Computed values

According to r²SCAN, Zr$_4$TiAg (P4/mmm) has a density ρ of 6.793 g/cm^3, a mean NN distance of 3.040 Å, a lattice constant a of 3.160 Å, a lattice constant c of 12.74 Å and an Ag-site bond length averaged over the 12 nearest neighbours of 3.075 Å.

At the GW (G0W0@PBEsol) level, ZrO2 (P42/nmc) shows a theoretical band gap of 5.67 eV. In experiments on it, the band gap is 5.8 eV (tetragonal).

According to SevenNet-l3i5 (machine-learned potential), MgLuNi$_2$P$_2$ (P-3m1) has a shear modulus (VRH average) of 40.98 GPa, an E$_{VRH}$ of 108.6 GPa, a C11 of 235.1 GPa, a C12 of 116.5 GPa, a C13 of 72.02 GPa and a C33 of 90.12 GPa.

At the GGA-PBEsol level, InGa$_3$TiSb$_5$ (R3m) shows a heat of formation of 0.01 eV per atom.

According to SCAN, ZnAlSbS (R3m) has a mean atomic volume of 24.5 Å^3/atom.

According to GGA-PBEsol, y-yttrium disilicate has a theoretical band gap of 5.21 eV.

According to HSE, Pt$_5$InAl$_4$ (P4/mmm) has a mean atomic volume of 15.1 Å^3/atom.

At the N12 level, Mg2Zn3Al (R-3m) (-1.6% biaxial strain in the (0001) plane) shows a mean atomic volume of 16.5 Å^3/atom.

According to vdW-DF3-opt2, Y2IrSi (Amm2) has a mean atomic volume of 21.5 Å^3/atom.

At the optB88-vdW level, GeBi$_2$Te$_4$ (R-3m) (lattice parameters set to SnBi$_2$Te$_4$ values) shows a theoretical band gap of 0.73 eV. Measurements on unstrained GeBi2Te4 (R-3m) find a band gap of 0.18 eV.

According to HISS, TaW3Mo4 (Pmmm) (+1.5% biaxial strain in the (100) plane, other dimensions held) has a theoretical band gap of 0.00 eV.

At the MACE-MPA-0 (machine-learned potential) level, In4Al2P3Sb3 (P3m1) (+0.8% uniaxial strain along [11-20]) (remark: without LO-TO splitting) shows an ω$_{max}$(Γ) of 398 cm^-1.

At the r²SCAN level, TaCr$_2$S$_6$ (C2/m) (remark: doubtful: it includes the strain energy of another functional's geometry) shows a heat of formation of -0.97 eV per atom.

According to r²SCAN+D3(BJ), Rb$_2$HfI$_6$ (R-3) has a heat of formation of -1.65 eV per atom.

At the GGA-PBEsol level, InAlPSb (Pm) shows a mean atomic volume of 26.9 Å^3/atom.

According to SevenNet-0 (machine-learned potential), In2Al3As2Sb3 (R3m) (remark: without LO-TO splitting) has an ω$_{max}$(Γ) of 308 cm^-1.

At the r²SCAN level, CdSiBi$_2$ (I-42d) (uniaxially strained by +2% along [100], zero transverse strain) shows a min. optical phonon freq. at Γ (imag. as negative) of 19.09 cm^-1.

According to rVV10, NiAs-type titanium monoselenide (P6$_3$/mmc) (+2% isotropic strain within the (11-20) plane) has a DOS near E$_F$ (about ±0.2 eV) of 0.653 states/eV per atom, a total energy per atom referenced to zero strain of 8.296 meV atom⁻¹ and a mean biaxial stress (tension positive) of 3.890 GPa.

According to MS0, SrRhSn (P4/nmm) has a theoretical band gap of 0.00 eV.

At the r²SCAN level, In$_4$N$_3$P (Pm) shows a lattice constant a of 6.012 Å, a unit-cell edge length b of 3.680 Å, a lattice constant c of 6.435 Å, a density ρ of 6.209 g/cm^3, a mean NN distance of 2.209 Å and a β (conventional cell) of 90.49 degrees.

At the r²SCAN level, CoAlGe (P4/nmm) (+2% (110) biaxial strain, out-of-plane dimension fixed) shows a min. optical phonon freq. at Γ (imag. as negative) of 139.0 cm^-1.

According to r²SCAN, Mg$_2$Zn$_2$CdS$_2$Te$_3$ (Cm) has a mean atomic volume of 27.6 Å^3/atom.

At the DFT-LDA level, monoclinic wolframite-type copper tungstate (+3% isotropic strain within the (010) plane) (remark: not the ground state) shows a DOS near E$_F$ (about ±0.4 eV) of 0.279 states/eV per atom, a near-E$_F$ spin polarization of -14.38 % and a highest spin magnetic moment among all atomic sites of 0.502 μ_B. Experimentally, unstrained CuWO4 (P-1) has an ordered moment of 0.67 μB (for Cu).

According to PET-OMat-S (machine-learned potential), Cd$_3$HgTe$_4$ (R3m) (remark: without LO-TO splitting) has an ω$_{max}$(Γ) of 145 cm^-1.

According to r²SCAN, RbSrMg4 (F-43m) has a v$_L$ (polycrystal) of 4.120 km s⁻¹, a shear sound speed (polycrystalline) of 2.359 km s⁻¹ and a Debye temperature from elastic constants of 241.7 K.

At the GGA-PBEsol level, Cd$_3$Zn$_2$S$_4$Te (R3m) (remark: doubtful: the gap is so narrow that the bands may be inverted) shows a conduction-band effective mass of 0.10 m_e.

At the PET-MAD-S 1.6 (machine-learned potential) level, In$_5$GaN$_2$P$_2$As$_2$ (P1) shows a shear modulus (VRH average) of 38.17 GPa, an E$_{VRH}$ of 98.69 GPa, an ω$_{max}$(Γ) of the simulation cell of 507.9 cm^-1, a mixing enthalpy with respect to Cm Ga$_3$NPAs and Cm In$_3$NPAs of 31.10 meV atom⁻¹, a Poisson's ratio ν$_H$ in the Hill approximation of 0.293 and an empirical Vickers hardness estimate of 5.764 GPa.

At the HSE level, Ba$_3$Sr$_3$Zn$_2$ (Immm) shows a mean atomic volume of 46.7 Å^3/atom.

According to HSE, YSc$_3$O$_8$ (Cm) (-0.8% isotropic strain within the (010) plane) has a theoretical band gap of 5.39 eV.

According to GGA-PBEsol, Zr$_2$LiAu (P4/mmm) has a mean atomic volume of 18.3 Å^3/atom.

According to r²SCAN+SOC, BaCuGaGe$_2$ (I-4m2) has a heat of formation of -0.38 eV per atom.

According to r²SCAN, Cs$_2$SeI$_4$ (I4/mmm) (+3% (001) biaxial strain, out-of-plane dimension fixed) (remark: without LO-TO splitting) has an ω$_{max}$(Γ) of 136 cm^-1.